Simulation summary

When a neutral Cd vacancy (site 2 of 2) in Cd2HgS3 (P3m1) (24-atom cell) is calculated with GGA-PBEsol (remark: doubtful: the moment doesn't fit the electron count, so bands are partly filled on this k-mesh), the net magnetic moment of the simulation cell (spin only) is 0.998 Bohr magnetons and the largest atomic spin magnetic moment is 0.117 Bohr magnetons.
We ran r2SCAN meta-GGA on scheelite-type YVO4 (I41/a) and found that its lattice parameter a is 5.027 Å and its lattice parameter c is 11.21 Å. In experiments on it, a = 5.04, c = 11.24 Å (powder, X-ray diffraction).
We ran WC on a (001) surface slab of MoPt2 (thickness ≈ 12 Å, Au substituted for the outermost Pt) and found that its density of states N(E) averaged over approximately E_F ± 0.2 eV is 0.751 states/eV per atom.
We ran HISS on a (110)-oriented surface of AsHSr (P21/m, no. 11) (film thickness 15.8 Å) and found that its theoretical electronic band gap is 1.71 eV.
We ran r2SCAN+rVV10 on a Cr_Si center in barium metasilicate (BaSiO3) (P212121, no. 19) (substituted fraction x = 1/8) and found that its net magnetic moment of the simulation cell (spin only) is 2 Bohr magnetons and its largest atomic spin magnetic moment is 1.575 Bohr magnetons.
When CdHgS2 (Cmmm) is calculated with DFT-LDA (remark: doubtful: the gap is so narrow that the bands may be crossed or inverted), the theoretical electronic band gap is 0.11 eV.
When a neutral Sc vacancy in MgSc2Pd3 (P4/mmm) (24-atom cell, from the pure elements) is calculated with optB86b-vdW (remark: doubtful: it includes the strain energy of another functional's geometry), the ΔE_f is 2.81 eV.
When a neutral V_Cd center (next to 3 S and 1 Te) in Cd4HgS3Te2 (Cm, no. 8) (30-atom simulation cell, with respect to the elemental phases) is calculated with r2SCAN meta-GGA, the ΔE_f is 3.44 eV.
When a (100)-oriented surface of AgBaFSe (P4/nmm, no. 129) (film thickness 6.5 Å) is calculated with GGA-PBEsol, the VBM depth below vacuum is 3.52 eV.
We ran PBE0 on Ba2CaSeO6 (Fm-3m) and found that its theoretical widest gap in the density of states around E_F is 5.235 eV and its theoretical occupied-unoccupied gap is 5.235 eV.
When a neutral V_In center in InPd2Zn (P4/mmm, no. 123) (32-atom simulation cell, with respect to the elemental phases) is calculated with r2SCAN+SOC, the ΔE_f is 1.14 eV.
We ran GGA-PBEsol on Bi2CuK5 (R-3m, no. 166) (remark: doubtful) and found that its hole conductivity effective mass (directional harmonic mean) is 0.824 m_0.
We ran DD-RSH-CAM on Ruddlesden-Popper Sr2TiO4 (I4/mmm) and found that its theoretical widest gap in the density of states around E_F is 4.915 eV and its theoretical occupied-unoccupied gap is 4.915 eV. In experiments on it, the band gap is 3.33 eV (Ruddlesden-Popper n=1 layered perovskite, tetragonal, powder, UV-Vis diffuse reflectance).
We ran GGA-PBEsol on a (100)-oriented surface of As2CaO8V (C2/m, no. 12) (film thickness 12.0 Å) and found that its surface energy is 0.64 J m⁻².
We ran r2SCAN meta-GGA on SnAs (I4mm) and found that its ΔE_f is -0.07 eV per atom.
When a (10-11) surface slab of CoPt4 (slab thickness ca. 7 Å, Miller indices {733} in the underlying cubic lattice, Pd substitution at the outermost Pt positions) is calculated with HSE06 hybrid DFT (remark: doubtful), the workfunction is 4.99 eV.
We ran r2SCAN meta-GGA on Al2O7Si2 (P21/c, no. 14) and found that its conduction-band effective mass is 0.43 m_0.
We ran r2SCAN+SOC on MgZr3Pt2PdAl2 (Amm2) and found that its ΔE_f is -0.93 eV per atom.
When MgPtSc (P-62m, no. 189) is calculated with N12, the density of states N(E) averaged over approximately E_F ± 0.2 eV is 0.822 states/eV per atom.
We ran DFT-LDA on I substituting for S (site 1 of 3) in TiPt4S3Se7 (P3m1) (1 in 9) and found that its density of states N(E) averaged over approximately E_F ± 0.4 eV is 0.317 states/eV per atom.
When a neutral Y_i center in AgAu3Ga4Y2 (P-4m2, no. 115) (30 atoms per supercell) is calculated with r2SCAN meta-GGA, the density of states N(E) averaged over approximately E_F ± 0.4 eV is 0.358 states/eV per atom.
We ran PET-OMat-S (machine-learned potential) on a (100)-oriented surface of Ag2GaInTe4 (I-42m, no. 121) (film thickness 6.3 Å) and found that its surface energy is 0.34 J m⁻².
We ran r2SCAN meta-GGA on a (100)-oriented surface of iron platinum (FePt) (C2/m, no. 12) (film thickness 17.3 Å) and found that its density of states N(E) averaged over approximately E_F ± 0.2 eV is 0.669 states/eV per atom, its spin polarization around the Fermi energy is -56.72 % and its largest atomic spin magnetic moment is 3.347 Bohr magnetons.
We ran DFT-LDA on the (001) surface of Ni2GeSi (P21/m) (11.3 Å film) and found that its density of states N(E) averaged over approximately E_F ± 0.2 eV is 0.429 states/eV per atom.